Compound; Space group; Case; Functional; Remark; Volume [Å³/atom]; observed
Pd1 Te1; F-43m, No. 216; -; HSEsol; -; 25.7; Pd1 Te1 (P63/mmc): volume 21.17 Å³/atom (diffraction)
K2InGaSb2; Cm; -; LAK; -; 36.1; -
Mg1 Mn1 O6 Te1; P312, No. 149; external pressure of 4 GPa; PET-OMat-S (machine-learned potential); not the ground state; 10.9; -
C2H5PO2; P1; at 4 GPa; HSE06+D3(BJ); -; 7.9; -
Al12 Ir1 Rh3; Imm2, No. 44; -; BEEF-vdW; -; 15.5; -
ordered Au2Sn0.5Ge0.5Sb; Imma, No. 74; Imma ordering, 62% unlike pairs; r2SCAN; -; 22.2; -
Ge1 Pt3 Sc1; P4mm, No. 99; -; r2SCAN; -; 18.1; -
C4 Hf1 Si1 Zr2; P3m1, No. 156; -; PBEsol; -; 14.5; -